Ge₂Ta₂O₇ (No. 227) by DFT-PBE (remark: doubtful) => effective mass of electrons 0.94 m_0
BaCaTi₂O₆ (No. 99), -3% biaxial strain in the (001) plane by MS2 => effective mass of electrons 0.81 m_0
InCr₃O₄Cl₄, freestanding sheet, +0.75% biaxial strain in its plane by DFT-PBEsol => effective mass of electrons 0.84 m_0
NaAgNb₂O₆ (No. 146) by DFT-PBEsol (remark: doubtful: the result may have an error that comes from the set-up or the analysis) => effective mass of electrons 0.91 m_0
HfZrO₄ (No. 59), +1.6% biaxial strain in the (001) plane by DFT-PBE => effective mass of electrons 0.93 m_0
GeBi₂Sb₂S₇ (No. 156) by rVV10 => effective mass of electrons 0.22 m_0
LiAlHf₂O₆ (No. 25) by DFT-PBEsol => effective mass of electrons 0.49 m_0
rock-salt AgBr (Fm-3m), -1% biaxial strain in the (111) plane by GFN1-xTB (tight binding) => effective mass of electrons 0.60 m_0; vs experiment: unstrained AgBr (Fm-3m): electron mass = 0.215 m_e
GeInSbTe₄, freestanding sheet by DFT-PBE => effective mass of electrons 0.24 m_0
Ga₂AlN₃ (No. 156), +6.75% shear strain between [1-100] and [0001] by DFT-PBE => effective mass of electrons 0.19 m_0
MgInAlO4 (Imma), -2.25% biaxial strain in the (001) plane, other dimensions held by DFT-PBEsol => effective mass of electrons 0.31 m_0
PbSnBr₆ (No. 146) by PBEsol+D3(BJ) => effective mass of electrons 1.09 m_0
AlN (F-43m) by RPBE => effective mass of electrons 0.37 m_0
TiSiO₄ (No. 109), -1.5% biaxial strain in the (100) plane by DFT-PBEsol => effective mass of electrons 1.79 m_0
MgPbF₄ (No. 31) by rev-vdW-DF2 (remark: doubtful) => effective mass of electrons 1.60 m_0
WO₃ (No. 221), +1% biaxial strain in the (001) plane by DFT-PBEsol (remark: doubtful) => effective mass of electrons 0.23 m_0; vs experiment: unstrained WO3 (P21/c): electron mass = 0.9 m_e (298 K, approximate value)
Sc₂GeHfO₇ (No. 8), +2% biaxial strain in the (001) plane by DFT (r2SCAN) => effective mass of electrons 1.83 m_0
MgP2SnS6, sheet by GLLB-SC => effective mass of electrons 0.66 m_0
SnGeSi2O8 (Cmmm), +1.6% biaxial strain in the (001) plane, other dimensions held by RPBE+D3 => effective mass of electrons 0.27 m_0
La4N2S3 (Pnnm) by PW91 => effective mass of electrons 0.95 m_0
Al₄P₂AsSb (No. 25), -3% biaxial strain in the (010) plane by DFT (r2SCAN) => effective mass of electrons 0.30 m_0
MgCd3Zn2O6 (P3m1) by DFT (r2SCAN) => effective mass of electrons 0.16 m_0
Ga₆AlP₂As₅ (No. 160), +2% uniaxial strain along [0001] by DFT-PBEsol => effective mass of electrons 0.05 m_0
CdZn3O4 (Amm2), +0.5% biaxial strain in the (001) plane by DFT-PBE (remark: doubtful: the gap is so narrow that the bands may be inverted) => effective mass of electrons 0.06 m_0
h-BN (P63/mmc), -1.2% biaxial strain in the (0001) plane by DFT (LDA) => effective mass of electrons 0.51 m_0
t-Te by DFT (r2SCAN) => effective mass of electrons 0.10 m_0; vs experiment: electron mass = 0.08 m_e (density-of-states)
InGaZnO₄ (No. 160), -3.6% uniaxial strain along [0001], other dimensions held by BLYP => effective mass of electrons 0.18 m_0; vs experiment: unstrained InGaZnO4 (amorphous): electron mass = 0.34 m_e
Rb₂LiRhF₆ (No. 164) by DFT-PBEsol (remark: doubtful) => effective mass of electrons 5.33 m_0
Cs2PtI6 (Fm-3m) by DFT-PBE => effective mass of electrons 0.40 m_0
Cd2ZnTe3 (I-4m2) by DFT (LDA) => effective mass of electrons 0.06 m_0
TaNb₂VO₁₀ (No. 6), +1.5% uniaxial strain along [100] by PBE+D3(BJ) (remark: doubtful) => effective mass of electrons 1.45 m_0
Cd5Mg2S7 (R3m) by DFT-PBEsol => effective mass of electrons 0.16 m_0